According to evGW@r2SCAN, Cd4Se7TeZn4 in Pmm2 ([001]–[100] shear strain: +4.5%) has a computed band gap of 1.60 eV.
At the SCAN+rVV10 level, P (elemental phosphorus) in R-3m (at 4 gigapascals) shows a computed smallest direct gap of 1.896 eV. In experiments on P (black phosphorus (orthorhombic), Cmce) at ambient pressure, the band gap is 0.33 eV (4.4 K, scanning tunneling spectroscopy).